DFT results

| Compound | Space group | Case | Method | Remark | Result | measured |
|---|---|---|---|---|---|---|
| CSi3 | R-3 | - | DFT-PBE | - | volume 14 Å³/atom | - |
| Pb2SeTe | P-1 | (001) surface, 14.5 Å film | HSE06@PBE | - | theoretical energy band gap 1.0 eV | bulk PbSe0.5Te0.5 (alloy, Fm-3m): band gap 0.3 eV (300 K, optical gap) |
| SnGeSi4O12 | C2, #5 | - | rigid-ion Morse (force field) | - | volume 14 Å³/atom | - |
| BiSb3Se3STe2 | - | two-dimensional crystal | HSEsol | doubtful: it includes the strain energy of another functional's geometry | alloy formation energy referenced to the corresponding BiSb3Se4Te2 and BiSb3S4Te2 sheets 3.634 meV/atom | - |
| D022 TiAl3 | - | - | DFT-PBEsol | - | electronic DOS in a window of about ±0.4 eV centered on the Fermi energy 0.442 states/eV per atom | - |
| MgSnSiO5 | Amm2, #38 | - | DFT-PBE | - | volume 12 Å³/atom | - |
| rubidium cadmium arsenide RbCd4As3 | C2/m, #12 | - | DFT-PBEsol | - | volume 26 Å³/atom | RbCd4As3 (R-3m): volume 26.70 Å³/atom (200 K, diffraction) |
| gallium aluminum oxide Ga3AlO6 | R3, #146 | neutral Al vacancy, 40-atom cell, from the pure elements | PET-OMat-S (machine-learned potential) | - | formation energy E_f 11.7 eV | - |